Computed values

| Formula | Symmetry | System | Theory | Remark | Result | measured |
|---|---|---|---|---|---|---|
| CsGeI2Br | Pmmm, No. 47 | uniaxial strain ε = +2% along [100] | DFT (PBEsol) | doubtful | electron band mass 0.19 m₀ | - |
| ZrSiO4 | P2, No. 3 | - | DFT (PBE) | - | atomic volume 18.8 Å³/atom | ZrSiO4 (I41/amd): volume 10.88 Å³/atom (diffraction) |
| Mg2Cd2CaZnS6 | Cm | - | r2SCAN meta-GGA | - | electron band mass 0.24 m₀ | - |
| Sn3Ge3N8 | Pm, No. 6 | biaxial ε_∥ = -1%, (001) plane | DFT (PBEsol) | doubtful | orientationally averaged effective hole mass (harmonic average) 2.235 m₀ | - |
| CSi7 | P-43m, No. 215 | - | DFT (PBE) | - | DOS near E_F (about ±0.2 eV) 0.047 states/eV per atom; Voigt–Reuss–Hill shear modulus 73.19 GPa; VRH-averaged elastic modulus E 178.0 GPa; c11 178.9 GPa; c12 67.08 GPa; c44 87.62 GPa | - |
| Co2FeCrN4 | Cm, No. 8 | - | r2SCAN meta-GGA | - | calculated E_gap 0.00 eV | - |
| InBPAs | R3m, No. 160 | - | DFT (PBEsol) | - | c44 42.13 GPa; Poisson's ratio ν_H in the Hill approximation 0.267; empirical-model Hv 6.841 GPa; aggregate compressional wave velocity V_P 5.333 km s⁻¹; v_t (polycrystal) 3.008 km s⁻¹; θ_D^el 372.1 K | - |
| Sn2Bi2O7 | Fd-3m, No. 227 | lattice parameters set to Bi2Ru2O7 values | LAK | - | electron band mass 0.40 m₀ | - |
| Pt3PdSe3Te | Pm, No. 6 | - | DFT (PBEsol) | - | K_0 104 GPa | - |
| SnNbS2Se2 | P3m1, No. 156 | - | r2SCAN+rVV10 | - | DOS near E_F (about ±0.2 eV) 0.529 states/eV per atom | - |
| LaYO3 | C2/m | -2% biaxial strain in the (001) plane | mBJ | - | electron band mass 2.38 m₀ | - |
| CuPt-ordered Ga2PAs | - | lattice parameters set to Al2PAs values | DFT (PBEsol) | - | avg. NN distance r_NN 2.390 angstrom; average nearest-neighbor distance at the 4-coordinate Ga site 2.414 angstrom | - |
| AlNiFePt | F-43m, No. 216 | - | DFT (PBE) | - | net spin moment 0.85 Bohr magnetons per atom | - |
| Hf2Si3C5 | R3m, No. 160 | biaxial ε_∥ = +3%, (0001) plane | PET-OMat-S (machine-learned potential) | - | atomic volume 13.3 Å³/atom | - |
| Ga | Cmce | -1.2% biaxial strain in the (001) plane | RPBE | without LO-TO splitting | top zone-centre optical mode 204 cm⁻¹ | unstrained Ga (Cmce): highest zone-centre phonon 246 cm⁻¹ (Raman scattering) |
| Ti3WO8 | Cmmm, No. 65 | - | DFT (PBE) | doubtful | DOS near E_F (about ±0.4 eV) 0.504 states/eV per atom; spin polarisation near the Fermi level 13.46 % | - |